Within DFT-r2SCAN, rhombohedral Cd2Zn3Se3Te2 (space group R3m) (+1% biaxial strain in the (11-20) plane, other dimensions held) (remark: without LO-TO splitting) is found to have a maximum zone-center phonon frequency (no LO-TO splitting) of 224 cm^-1.
ZrGe2O6 (space group P-31m) was studied in PET-OMAD-S (machine-learned potential) (remark: without LO-TO splitting), where its maximum zone-center phonon frequency (no LO-TO splitting) equals 741 cm^-1.
rhombohedral B2Al2P3Sb (space group R3m) was studied in PET-MAD-S 1.6 (machine-learned potential) (remark: without LO-TO splitting), where its maximum zone-center phonon frequency (no LO-TO splitting) equals 739 cm^-1.
tetragonal SiGeO4 (space group I41/a) was studied in rVV10 (remark: without LO-TO splitting), where its maximum zone-center phonon frequency (no LO-TO splitting) equals 833 cm^-1.
LaAu2Zn2 (space group I4/mmm) (+1% uniaxial strain along [001]) was studied in DFT-HSE06 (remark: without LO-TO splitting), where its maximum zone-center phonon frequency (no LO-TO splitting) equals 157 cm^-1.
Within DFT-PBEsol, Pd2CuSn4 (space group R-3m) (+5.4% shear strain between [0001] and [1-100]) (remark: without LO-TO splitting) is found to have a maximum zone-center phonon frequency (no LO-TO splitting) of 222 cm^-1.
Within DFT-PBEsol, NbTiN (space group P31m) (remark: without LO-TO splitting) is found to have a maximum zone-center phonon frequency (no LO-TO splitting) of 600 cm^-1.
Within DFT-r2SCAN, Sc5Nb2O12 (space group C2/m) (-1.5% biaxial strain in the (100) plane) (remark: without LO-TO splitting) is found to have a maximum zone-center phonon frequency (no LO-TO splitting) of 809 cm^-1.
Within DFT-PBEsol, tetragonal francium cadmium hydride (Fr2CdH4) (space group I4/mmm) (+3.6% shear strain between [001] and [110]) (remark: without LO-TO splitting) is found to have a maximum zone-center phonon frequency (no LO-TO splitting) of 1086 cm^-1.
Within PET-MAD-S 1.6 (machine-learned potential), monoclinic intermetallic Ta10MoW (space group C2/m) (-0.75% biaxial strain in the (001) plane) (remark: without LO-TO splitting) is found to have a maximum zone-center phonon frequency (no LO-TO splitting) of 183 cm^-1.
Within DFT-PBEsol, SnHfSiGeO7 (space group P1) (-2.4% uniaxial strain along [001]) (remark: without LO-TO splitting) is found to have a maximum zone-center phonon frequency (no LO-TO splitting) of 918 cm^-1.
orthorhombic hafnium molybdenum germanide (HfMoGe) (space group Pnma) (-0.5% biaxial strain in the (010) plane) was studied in SevenNet-0 (machine-learned potential) (remark: without LO-TO splitting), where its maximum zone-center phonon frequency (no LO-TO splitting) equals 239 cm^-1.
Within PET-OMAD-S (machine-learned potential), GaB2NAs2 (space group P3m1) (remark: without LO-TO splitting) is found to have a maximum zone-center phonon frequency (no LO-TO splitting) of 890 cm^-1.
rhombohedral chromium boride (CrB3) (space group R-3m) was studied in PET-OMAD-S (machine-learned potential) (remark: without LO-TO splitting), where its maximum zone-center phonon frequency (no LO-TO splitting) equals 974 cm^-1.
Within DFT-PBEsol, trigonal lanthanum aluminum silicide (LaAl2Si2) (space group P-3m1) (+3% biaxial strain in the (0001) plane) (remark: without LO-TO splitting) is found to have a maximum zone-center phonon frequency (no LO-TO splitting) of 337 cm^-1.
Within BEEF-vdW, rhombohedral magnesium thallium telluride (MgTl2Te4) (space group R-3m) (remark: doubtful: the pseudopotential, basis or grid may have caused an error; without LO-TO splitting) is found to have a maximum zone-center phonon frequency (no LO-TO splitting) of 216 cm^-1.
rhombohedral PbHg4S4Se (space group R3m) was studied in PET-OMAD-S (machine-learned potential) (remark: without LO-TO splitting), where its maximum zone-center phonon frequency (no LO-TO splitting) equals 258 cm^-1.
tetragonal zirconium titanium silver nitride (ZrTi2AgN) (space group P4/mmm) (+2% uniaxial strain along [110], other dimensions held) was studied in DFT-HSE06 (remark: without LO-TO splitting), where its maximum zone-center phonon frequency (no LO-TO splitting) equals 610 cm^-1.
Within MACE-MPA-0 (machine-learned potential), orthorhombic indium gallium phosphide (InGa6P7) (space group Imm2) (remark: without LO-TO splitting) is found to have a maximum zone-center phonon frequency (no LO-TO splitting) of 359 cm^-1.
Within r²SCAN+rVV10, monoclinic cadmium tin iodide (CdSn2I6) (space group C2/m) (+0.5% uniaxial strain along [100]) (remark: without LO-TO splitting) is found to have a maximum zone-center phonon frequency (no LO-TO splitting) of 140 cm^-1.
Within DFT-HSE06, orthorhombic PbSi3CGe3 (space group Pmm2) (+2.4% biaxial strain in the (100) plane) (remark: without LO-TO splitting) is found to have a maximum zone-center phonon frequency (no LO-TO splitting) of 715 cm^-1.
Within r²SCAN+rVV10, trigonal Zr3SSeTe4 (space group P3m1) (remark: without LO-TO splitting) is found to have a maximum zone-center phonon frequency (no LO-TO splitting) of 283 cm^-1.
tetragonal potassium silver carbide (KAgC2) (space group P4/mmm) was studied in DFT-PBEsol (remark: without LO-TO splitting), where its maximum zone-center phonon frequency (no LO-TO splitting) equals 1981 cm^-1. Experiment gives it a highest zone-centre phonon of 1963 cm⁻¹ (Raman).
LaAuO2 (space group R-3m) was studied in DFT-r2SCAN (remark: without LO-TO splitting), where its maximum zone-center phonon frequency (no LO-TO splitting) equals 638 cm^-1.